Calculated properties

- InSi2NbO8 [I-4m2, No. 119], on the lattice of InSi2VO8: DFT-PBEsol mean distance to the closest neighbouring atom 1.689 Å, mean Nb-site bond distance (CN = 8) 2.085 Å
- ordered FeGe1.5Si0.5 [Fmm2, No. 42], +3% shear strain between [001] and [010]: DFT-PBEsol mean distance to the closest neighbouring atom 2.458 Å, shortest Ge–neighbor distance in the first coordination shell 2.465 Å, distance from Ge to its farthest first-shell neighbor 3.155 Å
- K2OsCl4Br2 [Imm2], at 1.5 GPa: DFT-PBEsol electronic density of states near the Fermi level (within about 0.2 eV) 0.495 states/eV per atom, spin polarisation near the Fermi level -93.38 %, maximum spin magnetic moment on a single atom 1.390 μB
- Cr3SiO8 [Pmmm, No. 47], +1.6% uniaxial strain along [001]: PET-OMat-S (machine-learned potential) volume 9.6 Å3/atom
- WVO4 [Cmmm, No. 65]: PW91 magnetic moment per atom 0.36 μB per atom
- ordered Au3Sn0.5Ge0.5 [Pmm2, No. 25]: revPBE electronic density of states near the Fermi level (within about 0.2 eV) 0.285 states/eV per atom
- H2TeO4 [P212121, No. 19], on the lattice of H2SeO4: rev-vdW-DF2 m_e* 0.59 m0
- CsKGe2Br6 [Pm], -3% uniaxial strain along [100], other dimensions held: r2SCAN+D3(BJ) ΔE vs. the undeformed cell 2.899 meV per atom, uniaxial stress σ (positive in tension) -0.872 GPa
- NaSbO2 [P4mm, No. 99], +2% biaxial strain in the (110) plane: GW (G₀W₀@LDA) calculated energy band gap 2.08 eV
- FeAlNAs [P3m1, No. 156]: DFT-r2SCAN (remark: not the ground state) magnetic moment per atom 1.08 μB per atom
- ordered Ge0.4Si0.6 [Imm2, No. 44]: DFT-r2SCAN volume 21.1 Å3/atom
- YSc2N3 [Cmcm], -1.5% uniaxial strain along [010]: DFT-PBE calculated energy band gap 0.55 eV
- CuInOS [Pmm2, No. 25]: DFT-r2SCAN electronic density of states near the Fermi level (within about 0.2 eV) 0.144 states/eV per atom
- MoVSe4 [P-6m2, No. 187]: optB88-vdW magnetic moment per atom 0.15 μB per atom
- TiSiO4 [F-43m]: PBEsol+U volume 21.2 Å3/atom
- GaAlNSb [Pmc21, No. 26]: DFT-r2SCAN calculated energy band gap 0.00 eV
- ScCu3In2O6 [C2/m]: vdW-DF-cx m_e* 0.57 m0
- ScMg2Se3F [P-6m2, No. 187], +1.5% biaxial strain in the (0001) plane: DFT-PBEsol (remark: without LO-TO splitting) highest optical phonon frequency at Γ 338 cm^-1
- Ca3In2As4 [Pnnm, No. 58], -3% biaxial strain in the (010) plane: DFT-PBEsol calculated energy band gap 0.27 eV
- Ni [Fm-3m, No. 225]: DFT-PBE K_0 193 GPa [measured: bulk modulus 176 GPa (fcc, commercial purity)]
- ordered W0.5Mo0.5Ru3 [P-6m2, No. 187]: DFT-PBEsol volume 13.8 Å3/atom
- La2Sb [I4/mmm, No. 139], -1% biaxial strain in the (001) plane: DFT-PBE electronic density of states near the Fermi level (within about 0.2 eV) 1.348 states/eV per atom, ΔE vs. the undeformed cell 1.895 meV per atom, avg. in-plane stress (+ = tension) -0.966 GPa
- Fe2Co2PtNi [P4mm, No. 99], +2.4% biaxial strain in the (001) plane: DFT-PBE magnetic moment per atom 1.65 μB per atom
- B3N2P [P3m1, No. 156]: PET-OMat-S (machine-learned potential) C44 201.7 GPa, Poisson's ratio from the Hill-averaged bulk and shear moduli 0.207, empirically predicted hardness H_V 26.99 GPa, longitudinal sound velocity v_l (polycrystalline) 12.14 km s⁻¹, polycrystalline transverse sound velocity 7.376 km s⁻¹, Debye temperature derived from elastic moduli 1229 K
- SrRuO3 [I4/mcm, No. 140]: MS2 calculated energy band gap 0.00 eV [measured: SrRuO3 (Pnma): band gap 0 eV (a metal, no gap)]
- SnGeSSe [P21/m, No. 11], -1.5% biaxial strain in the (001) plane: rev-vdW-DF2 lattice parameter a 4.230 Å, lattice constant b 3.922 Å, cell parameter along the c axis 11.35 Å, theoretical density 5.335 g/cc, mean distance to the closest neighbouring atom 2.557 Å, shortest Ge–neighbor distance in the first coordination shell 2.456 Å
- AuAlAsCl [R3m]: SCAN m_e* 0.26 m0
- KNa2PS4 [I-42m]: DFT (LDA) minimum optical phonon frequency ω_min at the Γ point (imaginary modes negative) 61.35 cm^-1
- Sr2SnTiO6 [Fm-3m], at 15 GPa: DFT-HSE06 calculated energy band gap 5.25 eV
- antifluorite Mg2Sn [Fm-3m, No. 225], +3% shear strain between [001] and [110]: optB88-vdW electronic density of states near the Fermi level (within about 0.2 eV) 0.083 states/eV per atom, shear stress 0.966 GPa
- Zn3TeO6 [R3, No. 146], -2.4% biaxial strain in the (0001) plane: PBE+D3(BJ) calculated energy band gap 1.19 eV
- Mo4S5Se3 [Cm], -3.6% biaxial strain in the (100) plane, other dimensions held: vdW-DF2 calculated energy band gap 0.98 eV